Calculations on trigonal ReSn₂S₆ (space group P-3m1, #164) with rVV10 yield a magnetization M of 0.10 Bohr magnetons per atom.
Calculations on TiYAl2O6 (space group P4/mmm) with revPBE yield a magnetization M of 0.10 Bohr magnetons per atom.
Measurements on NiMnSb (F-43m) at ambient pressure find a saturation moment per atom of 1.34 μB (polycrystal, 5 K, SQUID magnetometry). With r²SCAN, we obtain for half-Heusler NiMnSb (space group F-43m) (at 10 GPa) a magnetization M of 1.33 Bohr magnetons per atom.
Calculations on orthorhombic PVO₄ (space group Cmmm, #65) with rVV10 yield a magnetization M of 0.00 Bohr magnetons per atom.
With GGA-PBEsol, we obtain for Gd2SeTe (space group R-3m) a magnetization M of 0.00 Bohr magnetons per atom.
Calculations on perovskite SrVO₃ (alternating spin-up and spin-down (111) planes) with HSE06 (remark: doubtful) yield a magnetization M of 0.00 Bohr magnetons per atom.
Calculations on Ba4TiV2O10 (space group I4/mmm) with PBE+U yield a magnetization M of 0.12 Bohr magnetons per atom.
With PBEsol+U, we obtain for VO (space group R-3m) (+0.5% uniaxial strain along [0001]) a magnetization M of 0.00 Bohr magnetons per atom.
With GGA-PBEsol, we obtain for Ba2FeTaO6 (space group Fm-3m) a magnetization M of 0.50 Bohr magnetons per atom.
Calculations on orthorhombic SrFeBO₄ (space group Ccc2, #37) with PBE+U yield a magnetization M of 0.00 Bohr magnetons per atom.
Calculations on orthorhombic manganese sulfide (space group Cmc2₁, #36) ([100] axis strained by +1.5%, remaining dimensions unchanged) with LDA yield a magnetization M of 0.00 Bohr magnetons per atom.
With r²SCAN, we obtain for Mn3ZnTe4 (space group P-43m) (on the lattice of ZnCd3Te4) a magnetization M of 1.88 Bohr magnetons per atom.
Calculations on CoAgCu3 (space group Imm2) (-0.5% uniaxial strain along [010]) with GGA-PBE yield a magnetization M of 0.33 Bohr magnetons per atom.
With rev-vdW-DF2, we obtain for monoclinic manganese(II) bromide (space group C2/m, #12) a magnetization M of 0.00 Bohr magnetons per atom.
Measurements on CdCr2S4 (Fd-3m) find a net moment of 0.857 μB/atom (at 2 K, by SQUID magnetometry, on a single crystal). Calculations on cadmium chromium sulfide thiospinel with PBEsol+U yield a magnetization M of 0.86 Bohr magnetons per atom.
Calculations on hexagonal RhCo₄Ag (space group P-6, #174) (+3% equibiaxial strain in (10-10)) with GGA-PBE yield a magnetization M of 1.32 Bohr magnetons per atom.